Simulation summary

compound & space group & system & theory & remark & result & lab value \\
\hline
Ni2V4O9(10-13) surface & P-3c1 & - & r2SCAN+rVV10 & - & work function 4.70 eV & - \\
TbFeO3 & Pnma & - & r2SCAN+U & - & bulk modulus 196 GPa & bulk modulus = 181 GPa (orthorhombic perovskite, powder, synchrotron XRD in diamond anvil cell) \\
ordered Mg0.5Hg0.5Te & R3m & point defect V(Hg)×, Hg-rich conditions & r2SCAN & - & formation energy 1.93 eV & - \\
LaY & R3m & - & r2SCAN & - & shear modulus 22 GPa; Young's modulus 54 GPa & - \\
Ba3InN & C2/m & - & r2SCAN+rVV10 & - & bulk modulus 21 GPa & - \\
Bi2I4O13 & P212121 & - & HSE06 & - & calculated least direct gap 4.29 eV & - \\
Ce3Mn4Ge4 & Immm & - & r2SCAN & - & formation energy -0.60 eV per atom & - \\
V2Ru3In & P-3m1 & (11-20) surface & r2SCAN & - & surface energy 2.03 J/m² & - \\
PdIn15Se16S8 & P1 & - & r2SCAN+rVV10 & the magnetic order is undecided & largest atomic moment 0.33 μB; magnetisation 0.01 T; lead of parallel spins over the best other order 0.0 meV per magnetic atom & - \\
TiNbB3 & Cmcm & - & r2SCAN & - & density 5.93 g/cm³; energy above competing phases 19 meV/atom; cohesive energy 6.93 eV/atom; states at Fermi level 0.15 per eV per atom & - \\
Tb4Rh7As6 & Im-3m & - & r2SCAN & - & bulk modulus 150 GPa & - \\
AgMg2GaTe4 & I-42m & point defect V(Ag)× & r2SCAN+rVV10 & - & change of the net moment by a vacancy 0.00 μB & - \\
Sr23PdNb4O32(10-1) surface & Cm & - & r2SCAN & may be polar & surface energy 0.66 J/m² & - \\
BaRh2P2(001) surface & I4/mmm & - & r2SCAN & - & surface energy 0.69 J/m² & - \\
Cu2Al2SeS3 & C2 & - & r2SCAN, averaged at 300 K, over all directions & - & mean hole mass 1.18 mₑ & - \\
AlGeO3 & P-31m & compare: mixture & RPBE & - & volume in RPBE 12.35 Å³ per atom; formation energy in RPBE -2.066 eV per atom & - \\
LiSi2P3 & Cc & - & HSE06 & - & volume 18.7 Å³ per atom & - \\
ZrAsSe & C2/m & - & r2SCAN+rVV10 & - & shear modulus 73 GPa; Young's modulus 179 GPa & - \\
Hf2CH2 & P-3m1 & - & r2SCAN & - & density 12.13 g/cm³; energy above competing phases -137 meV/atom; cohesive energy 5.89 eV/atom; states at Fermi level 0.11 per eV per atom & - \\
Hf3Ni4Ge2Si2 & Immm & - & r2SCAN & - & volume 14.2 Å³ per atom & - \\
Hf6C & P-31m & - & PBEsol & - & volume 19.6 Å³ per atom & - \\
Au & Im-3m & - & r2SCAN & - & formation energy 0.02 eV per atom & - \\
Pd12InBi3(114) surface & P4/mmm & - & r2SCAN & - & adsorption energy of C by r2SCAN 3.002 eV; adsorption energy of CH3 by r2SCAN 0.86 eV; adsorption energy of C less that of CH3 by r2SCAN 2.14 eV & - \\
TiNbAs(210) surface & Pnma & - & r2SCAN & - & surface energy 1.67 J/m² & - \\